Simulation summary

InGa3Al2As6 (Cm) | HSE06 | formation energy per atom: -0.5 eV per atom
Y2Co2RhGe (C2/m) | r2SCAN | lowest q = 0 optical phonon frequency ν_opt (minus sign if imaginary): 69.56 cm^-1
CuAl2Se3I (Cm), external pressure of 4 GPa | r2SCAN | a: 12.81 Å | cell length b: 3.820 Å | unit-cell edge length c: 6.812 Å | mass density: 4.862 g cm⁻³ | mean nearest-neighbour (NN) spacing: 2.385 Å | distance from aluminum to the closest atom in its first coordination shell: 2.356 Å
KAlSeTe (I212121), +2.4% axial strain in the [010] direction | LDA | atomic volume: 31 Å³/atom
SrZrAu2Zn2 (P-3m1) | PBEsol | resistivity ρ at 300 K: 33 μΩ cm
scheelite ScVO4, -0.75% (001) biaxial strain | evGW0@r²SCAN | theoretical minimum direct band gap: 4.598 eV; vs lab value: unstrained ScVO4 (I41/amd): optical gap = 3.49 eV (77 K, lowest band of the luminescence excitation spectrum)
RhCu2Al (I4/mmm) | r²SCAN+rVV10 | formation energy per atom: -0.3 eV per atom
Pb3SnSe3Te (R3m) | PBEsol | atomic volume: 29 Å³/atom
ScGaAl2N4 (R3m) | r2SCAN | a: 3.193 Å | unit-cell edge length c: 31.70 Å | mass density: 3.999 g cm⁻³ | mean nearest-neighbour (NN) spacing: 1.929 Å | distance from scandium to the closest atom in its first coordination shell: 2.026 Å | largest Sc–ligand distance in the first coordination shell: 2.129 Å
In5Al2P4As3 (R3m), +0.8% (0001) biaxial strain | PET-OMAD-S+D3(BJ) (machine-learned potential) | lowest q = 0 optical phonon frequency ν_opt (minus sign if imaginary): 27.57 cm^-1
PtCu2Al2 (P3m1) | HSE06 | atomic volume: 15 Å³/atom
LiScTe2 (P-3m1) | r2SCAN | atomic volume: 26 Å³/atom
Rb2TlKH4 (Cmmm) | HSE06 | lowest q = 0 optical phonon frequency ν_opt (minus sign if imaginary): -221.5 cm^-1
Fe3Sn2Pb (P-6m2) | MACE-MPA-0 (machine-learned potential) | bulk modulus K: 90 GPa
LaPd2In (R-3m) | PBEsol | electronic density of states near the Fermi level (within about 0.2 eV): 0.528 states/eV per atom | mean Fermi speed: 5.602 10⁵ m/s | VRH shear modulus G: 32.12 GPa | Young's modulus (Voigt–Reuss–Hill average): 85.40 GPa | C11: 149.7 GPa | C12: 77.56 GPa
MgCdZn2Se3S (Cm) | CAM-B3LYP | VRH shear modulus G: 25.96 GPa | Young's modulus (Voigt–Reuss–Hill average): 68.08 GPa | Γ-point frequency of the computational cell's topmost phonon branch: 336.1 cm^-1 | enthalpy of mixing ΔH_mix from the I-42m end members MgCdZn2Se4 and MgCdZn2S4: 4.396 meV/atom | VRH Poisson's ratio: 0.311 | isotropic aggregate V_P: 4.560 km s⁻¹